DFT results

Within HISS+SOC, magnesium orthogermanate (Mg2GeO4) (space group Imma) (at the lattice parameters of Mg2ZrO4) is found to have a calculated Eg of 4.9 eV. When Mg2GeO4 (spinel, Fd-3m) is measured, the optical gap is 5.1 eV (film, spectroscopic ellipsometry).
Sc3NaK2Se6 (space group Cm) was studied in DFT-r2SCAN, where its heat of formation equals -1.8 eV/atom.
Mg2CdCuS4 (space group R3m) was studied in DFT-PBEsol, where its mean density of states in a window of roughly ±0.2 eV centred on EF equals 0.557 states/eV per atom.
EuMnSbF (space group Pmmn) (at 3 GPa) was studied in DFT-PBEsol, where its longest F bond length in the first coordination shell equals 2.468 Å and its volume change equals -4.632 %.
AlCuHf (space group Immm) was studied in DFT-PBEsol, where its V/N equals 16 Å³/atom.
Ti3Ag (space group Pm-3n) (-3% biaxial strain in the (001) plane) was studied in DFT-r2SCAN, where its calculated Eg equals 0.0 eV.
Ge6SiO8 (space group F-43m) was studied in DFT-r2SCAN, where its heat of formation equals -1.5 eV/atom.
Within N12, Ga3In3P4Sb2 (space group P3m1) (at the lattice parameters of In3Ga3As4Sb2) is found to have a calculated Eg of 0.0 eV.
Within SevenNet-0 (machine-learned potential), ordered Ba0.8Sr0.2Te (space group R-3m) is found to have a Voigt–Reuss–Hill shear modulus of 8.07 GPa, a VRH-averaged elastic modulus E of 21.86 GPa, an elastic constant C11 of 33.60 GPa, an elastic constant C12 of 19.54 GPa, an elastic constant C13 of 21.01 GPa and an elastic constant C33 of 36.74 GPa.
Within SevenNet-l3i5 (machine-learned potential), GaNi2Hf2Sb (space group I-42d) is found to have a V/N of 18 Å³/atom.
Within r2SCAN+D3(BJ)-ATM, Cu5Ge (space group Cmmm) is found to have a heat of formation of 0.0 eV/atom.
Within DFT (LDA), SnCdSeO6 (space group P312) (remark: without LO-TO splitting) is found to have a highest phonon wavenumber at q = 0 (without LO–TO splitting) of 667 cm^-1.
Al2In2AsP3 (space group P-4m2) was studied in DFT-HSE06, where its calculated min. direct gap equals 2.220 eV.
Pb4Sb2O (space group I4/mmm) was studied in DFT-r2SCAN (remark: without LO-TO splitting), where its highest phonon wavenumber at q = 0 (without LO–TO splitting) equals 118 cm^-1.
Heusler MnCo2Sb (external pressure of 3 GPa) was studied in DFT-HSE06, where its mean density of states in a window of roughly ±0.2 eV centred on EF equals 0.172 states/eV per atom, its near-EF spin polarization equals 66.68 % and its max. atomic spin moment ms equals 3.846 μB.
Within DFT-PBEsol, GaCsAsH (space group P3m1) is found to have an elastic constant C33 of 43.87 GPa, an elastic constant C44 of 23.44 GPa, a VRH Poisson's ratio of 0.240, a longitudinal wave velocity of the polycrystalline aggregate of 3.598 km s⁻¹, a speed of sound (shear waves, polycrystal) of 2.105 km s⁻¹ and a Debye temperature (elastic) of 241.7 K.
Within r2SCAN+SOC, NiCu5Pt2 (space group I4/mmm) ((100) plane strained biaxially by -1%) is found to have a V/N of 12 Å³/atom.
Within MACE-MPA-0 (machine-learned potential), MoNb5 (space group Cmmm) (-3.6% [010] uniaxial strain, lateral dimensions fixed) (remark: without LO-TO splitting) is found to have a highest phonon wavenumber at q = 0 (without LO–TO splitting) of 244 cm^-1.
Within r2SCAN+D3(BJ)-ATM, HfZr3V4Ge4 (space group I4mm) is found to have a mean density of states in a window of roughly ±0.4 eV centred on EF of 0.447 states/eV per atom.
Within r2SCAN+rVV10, SnNi3 (space group I4/mmm) ((110) plane strained biaxially by -1%) is found to have a V/N of 12 Å³/atom. Experimentally, unstrained SnNi3 (Fm-3m) has a volume of 13.37 Å³/atom (diffraction).
Within vdW-DF, epsilon-dititanium nitride is found to have a heat of formation of -1.5 eV/atom. Experiment gives Ti2N (P42/mnm) a formation enthalpy of -397.4 kJ/mol (handbook value quoted as experimental).
CdAg2O4 (space group I41/a) was studied in SevenNet-0 (machine-learned potential), where its lowest zone-center optical phonon frequency (negative if imaginary) equals 76.63 cm^-1.
Ag4NaBr5 (space group I4/mmm) was studied in MACE-MPA-0 (machine-learned potential), where its lowest zone-center optical phonon frequency (negative if imaginary) equals 20.42 cm^-1.
Cr5Pt (space group Cmmm) was studied in PET-OMat-S (machine-learned potential), where its K0 equals 99 GPa.